DFT results

1. Ge<sub>3</sub>N<sub>4</sub> [I-43d], indium substitutional on germanium, doped with 16.7% indium: PBEsol cell parameter a 6.969 Å, mean dopant-site bond length (CN = 4) 2.039 Å, relative change in volume per atom 7.079 %
2. AlGa<sub>5</sub>N<sub>6</sub> [P31m], carbon substitutional on nitrogen (site 1 of 3), doped with 5.56% carbon: PBEsol cell parameter a 5.490 Å, lattice parameter c 5.185 Å, mean dopant-site bond length (CN = 4) 1.956 Å, relative change in volume per atom 0.639 %
3. Ag2MnSiO4 [P-3m1], Pb substituting for Ag, under +3% of biaxial strain in the (0001) plane (on the ordered crystal's own axes), 25% Pb: PBEsol cell parameter a 2.845 Å, lattice parameter c 16.16 Å, mean dopant-site bond length (CN = 8) 2.956 Å, relative change in volume per atom 1.997 %
4. TaAlO<sub>4</sub> [Pbcn]: r2SCAN cell parameter a 4.476 Å, b lattice parameter 11.29 Å, lattice parameter c 4.762 Å; vs expt.: a = 4.473, b = 11.308, c = 4.775 Å (diffraction, on the paper's own axes)